Simulation summary

- L21 TaCo2Al: DFT-PBEsol DOS near E_F (about ±0.2 eV) 0.472 states/eV per atom, Fermi-surface average of v_F 2.834 10⁵ m/s, spin polarisation near the Fermi level 10.21 %, maximum local spin moment 0.962 μB [experiment: ordered moment = 0.75 μB (for Co)]
- SrBi2SnO6 (R3), -1.6% biaxial strain parallel to (10-10): hybrid DFT (HSE06) volume 17 Å3/atom
- Hf6Ga2C (P4/mmm), lattice fixed to that of Ti6Ga2C: rSCAN DOS near E_F (about ±0.2 eV) 0.573 states/eV per atom
- Sc3Rh4Zn (R-3m): PET-OMat-S (machine-learned potential) bulk elastic modulus 140 GPa
- Ti4CdC2As (P-6m2): SevenNet-0 (machine-learned potential) G_H 52.24 GPa, VRH-averaged elastic modulus E 137.2 GPa, elastic stiffness constant C11 195.0 GPa, elastic stiffness constant C12 88.00 GPa, elastic stiffness constant C13 89.66 GPa, elastic stiffness constant C33 178.0 GPa
- In2SnTe (I-42d): SevenNet-l3i5 (machine-learned potential) volume 39 Å3/atom
- Sr2PtCoSi2 (P-4m2), -1.6% biaxial strain parallel to (001): DFT (r2SCAN) relative change in the (001) interplanar spacing 2.133 %
- zinc-blende GaN (F-43m), -1.6% uniaxial strain along [110]: MACE-MPA-0 (machine-learned potential) volume 12 Å3/atom [experiment: unstrained GaN (P63mc): volume = 11.52 Å³/atom (diffraction)]
- Pb4SSeTe2 (Imma), +4.5% shear strain between [010] and [001]: PET-OMAD-S (machine-learned potential) strain energy 2.048 meV per atom, shearing stress (τ) 0.472 GPa
- CsBiSSe (R3m), +1.6% biaxial (0001) strain at constant perpendicular cell length: DFT (LDA) electron band mass 0.19 m_0
- Sc3Ni (Cmcm), -1.5% biaxial strain parallel to (001): DFT (r2SCAN) maximum first-shell bond length around scandium 2.607 Å, relative change in the (001) interplanar spacing 1.400 %
- Fe3Co4Si (I4/mmm): PET-OMat-S (machine-learned potential) (remark: without LO-TO splitting) highest optical phonon frequency at Γ 320 cm⁻¹
- yttrium heptatantalate (P-6c2), +0.5% biaxial strain parallel to (0001): DFT (r2SCAN) lowest optical phonon frequency at Γ (imaginary shown as negative) 41.65 cm⁻¹, mean clamped-ion dielectric constant 5.062, mean long-wavelength refractive index 2.250, refractive index difference n_e − n_o 0.052
- Sc2GeSe4 (Fd-3m): DFT (LDA) electron band mass 0.54 m_0
- B3P2As (Pmm2): GW (G0W0@PBE) theoretical energy gap 1.7 eV
- HfTa2Si2 (P4/mbm): MACE-MPA-0 (machine-learned potential) bulk elastic modulus 184 GPa
- boron(III) chloride (P63/m), at a pressure of 8 GPa: DFT (LDA) G_H 28.75 GPa, VRH-averaged elastic modulus E 74.33 GPa, elastic stiffness constant C11 123.2 GPa, elastic stiffness constant C12 37.07 GPa, elastic stiffness constant C13 32.83 GPa
- SrCa3O12 (C2): hybrid DFT (HSE06) reflectance R at λ = 589 nm 6.865 %, n(589 nm) 1.710, 589 nm extinction coefficient 0.000, n(193 nm) 1.948, 193 nm extinction coefficient 0.041
- Ti2W2Co2NiPt (Cmmm): LAK (remark: doubtful: it includes the strain energy of another functional's geometry) E_f 0.0 eV per atom
- CdMnSi (P4/nmm): SevenNet-0 (machine-learned potential) (remark: not the ground state; doubtful: it relaxed to a cell whose proportions differ from the given one's by over 8%; without LO-TO splitting) highest optical phonon frequency at Γ 340 cm⁻¹
- Er2CuO4 (I4/mmm): DFT-PBEsol calculated density 9.245 g cm⁻³, average nearest-neighbor distance ⟨d_NN⟩ 2.087 Å, a 3.804 Å, unit-cell parameter c 11.47 Å, average Er-site bond length (4 nearest neighbors) 2.226 Å
- Ni5PdIn2 (I4/mmm): hybrid DFT (HSE06) total magnetic moment per atom 0.4 μB/atom
- Cd3Hg2Zn3S8 (P3m1), uniaxially strained by -1.5% along [0001]: DFT (r2SCAN) theoretical smallest valence-to-conduction band gap at the same k-point 1.041 eV
- In2S2Se (R-3m): HSE06+D3 elastic stiffness constant C33 30.41 GPa, elastic stiffness constant C44 9.77 GPa, ν (Hill average) 0.257
- CaNiSn (P4/nmm), uniaxially strained by +1% along [001]: PET-OMat-S (machine-learned potential) volume 23 Å3/atom
- L12 TiPd3, uniaxially strained by -2.4% along [111]: rSCAN volume 15 Å3/atom [experiment: unstrained TiPd3 (Pm-3m): volume = 13.94 Å³/atom (diffraction)]
- SrPdH6 (R-3m), lattice fixed to that of SrNiH6: DFT (r2SCAN) median ħω of optical transitions 5.008 eV
- PbZn4SSe4 (R3m): DFT-PBEsol volume 20 Å3/atom
- NiPd2Sn4 (Cm): DFT (r2SCAN) E_f -0.3 eV per atom
- Sc3FeN (Pm-3m): PET-OMat-S (machine-learned potential) volume 17 Å3/atom
- Sc2RhCu (Fm-3m): hybrid DFT (HSE06) DOS near E_F (about ±0.2 eV) 0.514 states/eV per atom, Fermi-surface average of v_F 6.400 10⁵ m/s, G_H 41.14 GPa, VRH-averaged elastic modulus E 110.5 GPa, elastic stiffness constant C11 166.7 GPa, elastic stiffness constant C12 92.33 GPa
- alpha-perfluoromethane (C2/c): HSE06+D3 a 8.477 Å, lattice constant b 4.295 Å, unit-cell parameter c 8.365 Å, calculated density 2.205 g cm⁻³, average nearest-neighbor distance ⟨d_NN⟩ 1.325 Å, lattice parameter β (conventional cell) 119.5 ° [experiment: a = 8.435, b = 4.32, c = 8.48 Å (diffraction, on the paper's own axes)]